compound, symmetry, case, theory, remark, result, measured
spinel ZnIn2O4, Fd-3m, -2% uniaxial strain along [110], GGA-PBEsol, -, calculated band-gap energy 1.22 eV, -
In3GaP2As2, R3m, -, PBE+D3, doubtful: it includes the strain energy of another functional's geometry, formation enthalpy -0.26 eV per atom, -
CoPtSSe, P-6m2, -, GGA-PBEsol, not the ground state; doubtful: it includes the strain energy of another functional's geometry, formation enthalpy -0.07 eV per atom, -
Ru2GaP, P21, "-3% uniaxial strain along [001], other dimensions held", GGA-PBEsol, -, average nearest-neighbor distance 2.325 angstrom; shortest Ru nearest-neighbour distance 2.283 angstrom; longest Ru–X distance (X = first-shell neighbor) 2.494 angstrom, -
ordered Sn0.25Si0.25Ge0.5, I-42d, -1.5% biaxial strain in the (001) plane, GFN1-xTB (tight binding), -, E_strain 3.596 meV per atom; average in-plane stress (σ_xx + σ_yy)/2 (tensile > 0) -1.544 GPa, -
NiTa2O6, P-1, -1% biaxial strain in the (001) plane, GGA-PBEsol, -, maximum site-projected spin moment 1.508 Bohr magnetons; E_strain 1.340 meV per atom; average in-plane stress (σ_xx + σ_yy)/2 (tensile > 0) -1.806 GPa, "unstrained NiTa2O6 (P42/mnm): ordered moment 1.6 μB (for Ni, 1.5 K, neutron powder diffraction)"
Ba2ZrTiO6, Amm2, -2% biaxial strain in the (100) plane, HSEsol, -, calculated direct band gap 4.472 eV, -
Zn3S2Se, Imm2, -1% biaxial strain in the (010) plane, Stillinger-Weber (force field), -, E_strain 1.770 meV per atom; average in-plane stress (σ_xx + σ_yy)/2 (tensile > 0) -1.404 GPa, -
GaTe, -, sheet, GGA-PBEsol, -, lowest zone-center optical phonon frequency (negative if imaginary) 43.04 cm-1, -
4H-SiC, P63mc, -, LDA, -, calculated band-gap energy 2.18 eV, "band gap 3.26 eV (4H, 300 K)"
PbHfO3, P4mm, -, HSE, -, calculated band-gap energy 3.28 eV, "PbHfO3 (perovskite, Pbam): band gap 3.4 eV (optical measurement)"
LiGaO2, Pna21, -1% uniaxial strain along [010], GGA-PBEsol, -, unit cell dimension a 5.420 angstrom; b 6.306 angstrom; c-axis lattice parameter 5.028 angstrom; D_calc 4.200 g/cc; average nearest-neighbor distance 1.876 angstrom; shortest O nearest-neighbour distance 1.849 angstrom, "LiGaO2 (Pna21): a = 5.406, c = 5.013 Å (on the paper's own axes); unstrained LiGaO2 (orthorhombic, point group mm2, Pna21): density 4.187 g/cm³ (single crystal)"
MgZn5Se6, R3, -, GGA-PBEsol, -, average volume per atom 23.1 Å³/atom, -
ScTaO4, C2/c, at 10 GPa, LDA, -, relative enthalpy ΔH vs. the P-4m2 polymorph -42.24 meV per atom, -
Ga3AlP2Sb2, Pmm2, -, PBE+D3(BJ), doubtful: it includes the strain energy of another functional's geometry, formation enthalpy -0.22 eV per atom, -
InAlO3, R32, -2.4% biaxial strain in the (10-10) plane, HSE06@PBE, -, calculated band-gap energy 4.04 eV, -